DFT results

Calculations on L10 AuCu (P4/mmm) (+0.8% uniaxial strain along [110]) with TPSS yield a near-Fermi-level density of states (DOS, window half-width ≈ 0.2 eV) of 0.302 states/eV per atom, an energy relative to the unstrained structure of 0.198 meV per atom and a uniaxial stress (tension positive) of 0.681 GPa.

Calculations on A15 V3Pd (Pm-3n) (+2.25% shear strain between [001] and [110]) with r2SCAN+D3(BJ) yield a near-Fermi-level density of states (DOS, window half-width ≈ 0.2 eV) of 1.487 states/eV per atom, an energy relative to the unstrained structure of 1.487 meV per atom and a shearing stress of 1.624 GPa.

Calculations on Ca$_4$MgSe$_5$ (R$\bar{3}$m) with r²SCAN yield an electron effective mass of 0.44 m_0.

With SOGGA, we obtain for Pb2ZrO2Se2 (I4/mmm) a calculated minimum direct band gap of 1.541 eV.

Calculations on AlB2-type CrB$_2$ with PET-OMat-S (machine-learned potential) yield a bulk modulus K of 271 GPa. Measurements on it find a bulk modulus of 228 GPa.

With PBEsol, we obtain for Ni$_3$ZnO$_7$ (R$\bar{3}$) (+1% biaxial strain parallel to (0001)) an electron effective mass of 2.62 m_0.

With HSE06, we obtain for La3Pd4Zn4 (Immm) an average volume per atom of 20.8 Å^3/atom.

With rev-vdW-DF2, we obtain for PtTaF$_6$ (C2/m) (-2.4% biaxial strain parallel to (100)) a near-Fermi-level density of states (DOS, window half-width ≈ 0.2 eV) of 0.502 states/eV per atom, an energy relative to the unstrained structure of 2.390 meV per atom and a mean biaxial stress (tension positive) of -0.899 GPa.

With PBEsol, we obtain for MnFe$_2$Pt$_2$Co (P4/mmm) a ΔH$_f$ of -0.12 eV atom⁻¹.

Calculations on Ge$_7$C (Pm) with optB88-vdW yield a near-Fermi-level density of states (DOS, window half-width ≈ 0.2 eV) of 0.095 states/eV per atom.

Calculations on Al$_2$GaP$_2$As (I4mm) with HSE03 yield a calculated energy band gap of 0.00 eV.

With PET-OMAD-S (machine-learned potential), we obtain for ordered Cd$_{0.25}$Hg$_{0.75}$S$_{0.5}$Te$_{0.25}$Se$_{0.25}$ (Amm2) an average volume per atom of 28.3 Å^3/atom.